DFT results

Calculations on joegoldsteinite (manganese thiochromite) with DFT (PBE) yield a site-resolved spin magnetic moment of Mn of 3.86 μB and a site-resolved spin magnetic moment of Cr of 2.54 μB. Experimentally, it has an ordered moment of 4.7 μB (for Mn, at 4.2 K, by neutron diffraction) and an ordered moment of 3 μB (for Cr, at 4.2 K, by neutron diffraction).
With SCAN, we obtain for MnIrSn [F-43m, #216] a site-resolved spin magnetic moment of Mn of 3.87 μB.
With PBE+D3, we obtain for MnWO4 [P2/c] (remark: D3 may have made this false) a site-resolved spin magnetic moment of Mn of 3.90 μB. As measured, MnWO4 (P2/c) has an ordered moment of 4.42 μB (for Mn).
With HSEsol, we obtain for spessartine (Mn₃Al₂Si₃O₁₂) a site-resolved spin magnetic moment of Mn of 4.33 μB.
Calculations on spinel manganese ferrite [Fd-3m, #227] with PBE0 yield a site-resolved spin magnetic moment of Mn of 3.96 μB and a site-resolved spin magnetic moment of Fe of 4.03 μB. Experimentally, it has an ordered moment of 4.6 μB (spinel, for Mn, 4.2 K, tetrahedral A site, neutron diffraction) and an ordered moment of 4.6 μB (spinel, for Fe, 4.2 K, octahedral B-site average, about 90% Fe, rest Mn, neutron diffraction).
With r2SCAN0, we obtain for pyrite-type manganese ditelluride [Pa-3, #205] a site-resolved spin magnetic moment of Mn of 4.62 μB. When MnTe2 (Pa-3) is measured, the ordered moment is 4.28 μB (for Mn, 4 K, neutron diffraction).
With revPBE+D3, we obtain for Mn₃B₄ [Immm, #71] a site-resolved spin magnetic moment of Mn of 1.59 μB. As measured, it has an ordered moment of 0.44 μB (orthorhombic, for Mn, 4.2 K, Mn II site).
With AM05, we obtain for B1 manganese(II) oxide a site-resolved spin magnetic moment of Mn of 3.97 μB. Experiment gives it an ordered moment of 4.58 μB (for Mn).
Calculations on olivine lithium manganese phosphate with B3LYP yield a site-resolved spin magnetic moment of Mn of 4.25 μB. When it is measured, the ordered moment is 5.2 μB (olivine, for Mn, neutron diffraction).
With AM05, we obtain for cubic perovskite TlMnCl3 [Pm-3m] a site-resolved spin magnetic moment of Mn of 4.19 μB. In experiments on TlMnCl3 (phase not stated), the ordered moment is 4.7 μB (for Mn, 77 K).
Calculations on bismuth manganite (BiMnO₃) [C2/c, #15] with rVV10 yield a site-resolved spin magnetic moment of Mn of 3.44 μB. Experiment gives BiMnO3 (monoclinic perovskite, C2) an ordered moment of 3.2 μB (for Mn, 20 K, neutron powder diffraction).
Calculations on α-MnMoO4 [C2/m] with PBE+D3 (remark: D3 may have made this false) yield a site-resolved spin magnetic moment of Mn of 3.90 μB.